DFT results

trigonal InCdVBr6 (P312), using the InMnVBr6 cell parameters
functional: HISS
calculated electronic band gap: 0.00 eV

rhombohedral LaPtCu2 (R3m)
functional: DFT (PBEsol)
C13: 65.68 GPa
C33: 145.3 GPa
C44: 26.29 GPa
ν_VRH: 0.342
v_L (polycrystal): 3.755 km s⁻¹
S-wave velocity of the polycrystalline material: 1.840 km s⁻¹

orthorhombic Ta2NbV3Mn6 (Cmmm), +1% (010) biaxial strain
functional: DFT (r2SCAN)
remark: without LO-TO splitting
highest Γ-point phonon frequency: 344 1/cm

half-Heusler GdPdSb
functional: MVS
maximum spin magnetic moment on a single atom: 6.827 μ_B

tetragonal MoNi (P4/nmm)
functional: DFT (r2SCAN)
calculated electronic band gap: 0.00 eV

trigonal SrMgCo2Si2 (P-3m1)
functional: DFT (r2SCAN)
lowest zone-center optical phonon frequency (negative if imaginary): 105.7 1/cm

orthorhombic NbGe2 (Fddd)
functional: hybrid DFT (HSE06)
remark: without LO-TO splitting
highest Γ-point phonon frequency: 292 1/cm

HgAu5Cu2 (I4/mmm)
functional: MACE-MPA-0 (machine-learned potential)
remark: doubtful: the cell and its end members may not have kept one structure
ΔE_mix vs. Pm-3m Au3Cu and Pm-3m Hg3Cu: -0.155 meV per atom

tetragonal TiPt3 (I4/mmm)
functional: MACE-MPA-0 (machine-learned potential)
formation enthalpy: -0.82 eV per atom

orthorhombic CaMn2NAs (Cmcm)
functional: SOGGA
remark: doubtful: it includes the strain energy of another functional's geometry
formation enthalpy: -0.73 eV per atom

double perovskite Cs2NaScBr6
functional: SevenNet-0 (machine-learned potential)
volume: 35.9 Å³ per atom

monoclinic CsRbK2Br4 (P2/m)
functional: hybrid DFT (HSE06)
lowest zone-center optical phonon frequency (negative if imaginary): 34.01 1/cm

Rb2NaAgTiSe4 (C222)
functional: DFT-LDA
remark: doubtful: the cell and its end members may not have kept one structure
ΔE_mix vs. C222 Rb2Ag2TiSe4 and C222 Rb2Na2TiSe4: -8.235 meV per atom

LiAuCl2 (I-42d)
functional: DFT (PBEsol)
hole effective mass (harmonic mean over directions): 2.003 m_0

Li3ScAs2 (P-3m1)
functional: WC
D(E) averaged from about 0.2 eV below to about 0.2 eV above E_F: 0.064 states/eV per atom

tetragonal LaSbO4 (I41/a)
functional: SG4
remark: without LO-TO splitting
highest Γ-point phonon frequency: 719 1/cm

orthorhombic Ga4NP2As (Pmm2)
functional: PET-OMAD-S (machine-learned potential)
formation enthalpy: -0.27 eV per atom

Fe2Co3Sn (P-3m1)
functional: PBEsol+SOC
magnetization M: 1.70 μ_B/atom

orthorhombic MgZr3N (Pmmm), -1.2% (100) biaxial strain
functional: DFT (r2SCAN)
remark: without LO-TO splitting
highest Γ-point phonon frequency: 589 1/cm

SnTiGe2Te2 (P4mm)
functional: hybrid DFT (HSE06)
volume: 22.2 Å³ per atom

AlInV2O8 (C2/m)
functional: DFT (PBEsol)
bulk modulus B: 97 GPa

cubic V2MoCr (F-43m)
functional: DFT (PBEsol)
lowest zone-center optical phonon frequency (negative if imaginary): 251.5 1/cm

monoclinic Ga2Al2As3Sb (C2), -2% (001) biaxial strain
functional: HISS
calculated lowest direct band-gap energy E_dir: 1.810 eV
strain energy: 8.888 meV per atom
average in-plane stress (tensile positive): -3.028 GPa

tetragonal Zn2AgInTe4 (I-42m)
functional: DD-r2SCANH
calculated lowest direct band-gap energy E_dir: 1.634 eV

orthorhombic LaYCo2 (Amm2)
functional: DFT (PBEsol)
calculated electronic band gap: 0.00 eV

tetragonal In2GaAlAs4 (I-42m)
functional: DFT (PBEsol)
volume: 25.3 Å³ per atom

cubic Li2CaSi (F-43m)
functional: DFT (PBEsol)
volume: 19.3 Å³ per atom

Cs3AgO (P63/mmc)
functional: r2SCAN+D4
formation enthalpy: -0.67 eV per atom

monoclinic N (C2/c)
functional: TASK
calculated electronic band gap: 8.59 eV
experimental value: N2 (Pa-3): optical gap 8.5 eV (film, 6 K, VUV absorption)

hexagonal Mg2Sn (P63/mmc), using the Mg2Ga cell parameters
functional: DFT (PBEsol)
remark: doubtful
D(E) averaged from about 0.2 eV below to about 0.2 eV above E_F: 0.369 states/eV per atom

tetragonal Ni5ZnSe (P4/mmm)
functional: DFT (PBEsol)
volume: 11.8 Å³ per atom

tetragonal TiIrAgAl6 (P4mm)
functional: DFT (r2SCAN)
calculated electronic band gap: 0.00 eV